First-principles data

| Formula | Symmetry | Method | ρ(300 K) [uOhm cm] | observed |
|---|---|---|---|---|
| NdCu₂Ga₂ | I4/mmm, #139 | DFT (r2SCAN) | 22 | - |
| CoNi₂Be₃ | P-3m1, #164 | DFT (r2SCAN) | 4 | - |
| Sc₂Cu₃Al₅ | Cmc2₁, #36 | DFT (r2SCAN) | 29 | - |
| α-Zr₅Si₄ | - | DFT (r2SCAN) | 82 | - |
| Pr₂NiAs₂ | P6₃/mmc, #194 | DFT (r2SCAN) | 57 | - |
| LiNi₂P₂ | I4/mmm, #139 | DFT (r2SCAN) | 21 | - |
| YMgZn2 | Fm-3m | DFT (r2SCAN) | 11 | - |
| V₅MoN₆ | P-62m, #189 | DFT (r2SCAN) | 11 | - |
| Nb₂SnB | P6₃/mmc, #194 | DFT (PBEsol) | 19 | - |
| TiV₂C₃ | C2/m, #12 | DFT (r2SCAN) | 39 | - |
| ScZr2N3 | P63mc | DFT (r2SCAN) | 31 | - |
| Tm₂Au₂Sn | P4₂/mnm, #136 | DFT (r2SCAN) | 38 | - |
| Sc₆ZrN₇ | I4/mmm, #139 | DFT (r2SCAN) | 20 | - |
| Li₂CaO | P4/nmm, #129 | DFT (r2SCAN) | 25 | - |
| Lu3GeSe2 | Immm | DFT (r2SCAN) | 19 | - |
| Sc₃O₄ | Pm-3m, #221 | DFT (r2SCAN) | 17 | - |
| Ta₉W | P4/m, #83 | DFT (r2SCAN) | 19 | - |
| YGa₂ | P6/mmm, #191 | DFT (r2SCAN) | 28 | YGa2 (P6/mmm): resistivity = 48 μΩ cm (film, 295 K, four-probe) |
| SrGaSn | P3m1, #156 | DFT (r2SCAN) | 80 | - |
| Rb₃Zn₄As₄Br | P4/mmm, #123 | DFT (r2SCAN) | 33 | - |
| In₃SnO₆ | R3, #146 | DFT (r2SCAN) | 53 | - |
| KHg₂ | Imma, #74 | DFT (r2SCAN) | 57 | - |
| Cu2In3Al | P-4m2 | DFT (r2SCAN) | 6 | - |
| AcNiGe3 | I4mm | DFT (r2SCAN) | 14 | - |
| Sc₃SiSe₂ | Immm, #71 | DFT (PBEsol) | 19 | - |
| ScPtZn | Cmcm, #63 | DFT (PBEsol) | 14 | - |
| V₂H | C2/m, #12 | DFT (r2SCAN) | 22 | - |
| SrPtSb | P-6m2, #187 | DFT (r2SCAN) | 26 | - |
| TiNb₂ | P-3m1, #164 | DFT (r2SCAN) | 53 | - |
| Mg₁₀N | P-3m1, #164 | DFT (PBEsol) | 9 | - |
| RbZr₅N₆ | P-3m1, #164 | DFT (r2SCAN) | 70 | - |
| Li₃Pd₂ | R-3m, #166 | DFT (r2SCAN) | 9 | - |